Calculated properties

crystal	space group	system	functional	result	experiment
body-centered tetragonal indium metal	-	+3% biaxial (100) strain at constant perpendicular cell length	r2SCAN	DOS within ~0.2 eV of EF 0.422 states/eV per atom; average band velocity magnitude at EF 15.82 10⁵ m/s; free-carrier plasma energy averaged over all directions 10.16 eV; (ρλ)_avg over directions 7.762 10⁻¹⁶ Ω m²; half-trace of the in-plane stress tensor (compression negative) 2.327 GPa	unstrained In (I4/mmm): plasma energy = 10.9 eV (unrestricted Drude plus two-Lorentz fit)
SiSn	#8	1.5 GPa	r2SCAN	lattice parameter along the a axis 13.94 angstrom; length of lattice vector b 4.177 angstrom; c-axis lattice parameter 5.977 angstrom; calculated density 4.637 g/cm3; avg. NN distance rNN 2.475 angstrom; shortest Sn–X distance (X in the first shell) 2.579 angstrom	-